VSeO5 in Pnma, on the lattice of SnSeO5 by WC -> maximum local spin moment 1.065 Bohr magnetons
RbCdCrF6 in Imma by r²SCAN -> maximum local spin moment 2.860 Bohr magnetons
FeCo2Nb2O8 in C2/c by PBE+U -> maximum local spin moment 3.750 Bohr magnetons
LaHo3N4 in Pm-3m by r²SCAN -> maximum local spin moment 3.947 Bohr magnetons
H2CoO2 in C2/m by optB86b-vdW+U -> maximum local spin moment 2.733 Bohr magnetons
RbFeBr4 in P4/mmm by LDA+U -> maximum local spin moment 3.815 Bohr magnetons
Mn4CrSbO8 in C2 by r²SCAN -> maximum local spin moment 4.500 Bohr magnetons
Cs3Ti2CrF12 in Amm2 by HSEsol -> maximum local spin moment 2.508 Bohr magnetons
Li2MnTiF8 in I-4 by r²SCAN -> maximum local spin moment 4.620 Bohr magnetons
MnZnCl4 in Cmmm by PBE (remark: doubtful) -> maximum local spin moment 4.441 Bohr magnetons
double perovskite LiLa2RuO6, under uniaxial strain of -1.5% in the [010] direction by PBE (remark: not the ground state) -> maximum local spin moment 1.477 Bohr magnetons, strain energy 0.684 meV atom⁻¹, tension-positive uniaxial stress -1.127 GPa; vs expt.: unstrained LiLa2RuO6 (P21/c): ordered moment = 2.2 μB (powder, for Ru, neutron diffraction)
cubic monostrontium ruthenate in Pm-3m, under 2.5 GPa pressure by HSE06 -> maximum local spin moment 1.122 Bohr magnetons; vs expt.: SrRuO3 (Pnma) at ambient pressure: ordered moment = 1.4 μB (for Ru, neutron powder diffraction)
NiMn2SnO6 in R3 by AM05 (remark: not the ground state) -> maximum local spin moment 4.134 Bohr magnetons
Co10NiCu in P3m1, (0001)-plane biaxial strain: +0.8% by PBE -> maximum local spin moment 1.773 Bohr magnetons, mean biaxial stress (tension positive) 3.350 GPa
Pr2TiAlO6 in R-3, under uniaxial strain of +1% in the [0001] direction by PBE -> maximum local spin moment 2.137 Bohr magnetons
MnNi3Ge2O8 in Pmc2_1 by r²SCAN -> maximum local spin moment 4.530 Bohr magnetons
CeNO4 in Cmcm by PBE -> maximum local spin moment 0.547 Bohr magnetons
TiAlI6 in R3 by LDA -> maximum local spin moment 0.906 Bohr magnetons
Sn2FeNbO6 in Amm2 by PBE -> maximum local spin moment 3.917 Bohr magnetons
CdMnO2 in C2/m, +1.6% uniaxial strain along [100] by WC -> maximum local spin moment 4.008 Bohr magnetons
ordered MnS0.5Se0.5 in P4mm, +1.5% equibiaxial strain in (001), other strain components zero by rVV10 -> maximum local spin moment 3.447 Bohr magnetons, strain energy 2.414 meV atom⁻¹, mean biaxial stress (tension positive) 1.193 GPa
sodium iron trifluoride in Cmcm by PBE -> maximum local spin moment 3.659 Bohr magnetons; vs expt.: NaFeF3 (Pnma): ordered moment = 4.25 μB (for Fe, at 2 K, by neutron diffraction, on a powder)
Sr2CdReO6 in Fm-3m by PBE -> maximum local spin moment 0.748 Bohr magnetons
hexagonal gadolinium sesquioxide in P-3m1, under uniaxial strain of -1.5% in the [1-100] direction by r²SCAN -> maximum local spin moment 6.835 Bohr magnetons, strain energy 0.998 meV atom⁻¹, tension-positive uniaxial stress -1.537 GPa
BaSrNiF6 in Aea2 by PBE+U -> maximum local spin moment 1.810 Bohr magnetons
LaBiV2O7 in Imma by PBE+U -> maximum local spin moment 1.040 Bohr magnetons
Li4Mn3O8 in R-3m by PBE+U -> maximum local spin moment 3.120 Bohr magnetons
V2Ti2O7 in Ima2 by r²SCAN -> maximum local spin moment 1.870 Bohr magnetons
vanadium(IV) selenide, two-dimensional structure, constrained to the NbSe2 lattice by PBE -> maximum local spin moment 0.971 Bohr magnetons
Mn3NCl3 in Pm-3m by PW91+U -> maximum local spin moment 4.635 Bohr magnetons
Mn2SiTeO7 in Cm, -2.4% equibiaxial strain in (001), other strain components zero by PBEsol -> maximum local spin moment 3.629 Bohr magnetons, strain energy 10.49 meV atom⁻¹, mean biaxial stress (tension positive) -5.922 GPa
Gd2SiWO8 in I-4 by SCAN -> maximum local spin moment 6.831 Bohr magnetons